Computed values

When Cu2K2SeTe [No. 99] is calculated with GGA-PBEsol, the average volume per atom is 24.2 Å3/atom.
When RbCaCl3 (rubidium calcium trichloride) [No. 221] is calculated with DFT-LDA, the average volume per atom is 28.4 Å3/atom.
When AgMo [No. 221] is calculated with PW91, the average volume per atom is 16.7 Å3/atom.
We ran DFT-LDA on AlGa2N3 [No. 156] (-1.2% uniaxial strain along [11-20]) and found that its average volume per atom is 10.7 Å3/atom.
We ran PBE+D3(BJ) on 3R-WS2 [R3m] and found that its average volume per atom is 17.4 Å3/atom. Experiment gives it a volume of 17.74 Å³/atom (diffraction).
When AlBiSc2O6 [No. 146] (-1% uniaxial strain along [0001]) is calculated with SevenNet-0 (machine-learned potential), the average volume per atom is 12.1 Å3/atom.
We ran r²SCAN on AlGaN2 [No. 156] and found that its average volume per atom is 10.9 Å3/atom.
We ran MACE-MPA-0 (machine-learned potential) on ZnSiO3 (zinc metasilicate) [No. 155] (-2% uniaxial strain along [0001]) and found that its average volume per atom is 9.1 Å3/atom. When unstrained ZnSiO3 (C2/c) is measured, the volume is 11.05 Å³/atom (diffraction).
We ran GGA-PBE on Nb2AsP [No. 7] (at 12 GPa) and found that its average volume per atom is 15.8 Å3/atom.
When SnZn2GeO6 [No. 146] is calculated with GGA-PBE, the average volume per atom is 11.1 Å3/atom.
We ran PET-OMat-S (machine-learned potential) on CoSc3B2C2 [No. 44] (+0.5% biaxial strain in the (010) plane) and found that its average volume per atom is 12.0 Å3/atom.
We ran DFT-LDA on SnO2 [P6222] and found that its average volume per atom is 21.3 Å3/atom. When SnO2 (P42/mnm) is measured, the volume is 11.91 Å³/atom (diffraction).
We ran rev-vdW-DF2 on B2NP [No. 187] and found that its average volume per atom is 12.2 Å3/atom.
We ran DFT-LDA on CaI2 (calcium diiodide) [No. 58] and found that its average volume per atom is 37.8 Å3/atom.
We ran SevenNet-0+D3(BJ) (machine-learned potential) on Sn2GeSiO8 [No. 6] (+0.75% biaxial strain in the (001) plane) and found that its average volume per atom is 10.6 Å3/atom.
When ScTaO4 (scandium orthotantalate) [No. 36] (+1.2% uniaxial strain along [100]) is calculated with r²SCAN, the average volume per atom is 12.7 Å3/atom.